formula & space group & functional & theoretical E$_{gap}$ [eV] & lab value \\
\hline
BaSn$_2$P$_2$ & #166 & TASK & 0.38 & - \\
Ca$_2$IrO$_3$ & #71 & DFT-r2SCAN & 0.00 & - \\
Sr5Bi3N & P63/mcm & DFT-HSE06 & 0.00 & - \\
KGd$_2$AgS$_4$ & #63 & DFT-HSE06 & 2.24 & - \\
MnGa$_2$S$_4$ & #82 & DFT-r2SCAN & 2.53 & band gap = 3.75 eV (single crystal, along c, spectroscopic ellipsometry) \\
Be2SnSiP4 & I-4 & r2SCAN+rVV10 & 1.14 & - \\
SrSe$_3$ & #41 & DFT-HSE06 & 1.09 & - \\
SnHgCu$_2$Te$_2$S$_2$ & C2, #5 & DFT-HSE06 & 0.56 & - \\
CaGeTe$_2$ & #6 & DD-r2SCANH with spin-orbit coupling & 1.17 & - \\
defect chalcopyrite ZnGa$_2$Se$_4$ & - & DFT-HSE06 & 2.57 & band gap = 2.2 eV (defect chalcopyrite, 298 K, approximate) \\
ordered Mg$_{0.25}$Cd$_{0.75}$Se & #215 & an optimally tuned hybrid with spin-orbit coupling & 2.52 & - \\
Sc3Rh2Ge3 & Cmcm & DFT-r2SCAN & 0.00 & - \\
K2Ti(AsO4)2 & P-3 & DFT-HSE06 & 4.88 & - \\
AgAl3As2Te2 & Fmm2 & DFT-HSE06 & 1.79 & - \\
Rb$_2$Ba(CO$_3$)$_2$ & #166 & DFT-HSE06 & 5.43 & - \\
Cu$_2$HgSnSe$_2$S$_2$ & #5 & DFT-r2SCAN & 0.00 & - \\
La$_2$Hf$_2$O$_5$S$_2$ & #139 & DFT-HSE06 & 3.28 & - \\
SbF$_3$ & #40 & DFT-HSE06 & 5.75 & optical gap = 4.3 eV (UV-vis-NIR absorption edge) \\
ordered Ba$_{0.5}$Sr$_{0.5}$TiO$_3$ & #123 & r2SCANh & 3.05 & Ba0.5Sr0.5TiO3 (alloy, Pm-3m): optical gap = 3.96 eV (film) \\
CaSiO$_3$-walstromite & - & DFT-r2SCAN & 5.56 & - \\
YRhGa$_3$Ge & #63 & DFT-r2SCAN & 0.00 & - \\
Ag$_2$HgSnSe$_4$ & #31 & HSE06+D3 & 0.51 & - \\
BaSrHfZrO6 & F-43m & PBE0 & 5.77 & - \\
TlGe$_3$SbTe$_5$ & #160 & r2SCAN+rVV10 & 0.44 & - \\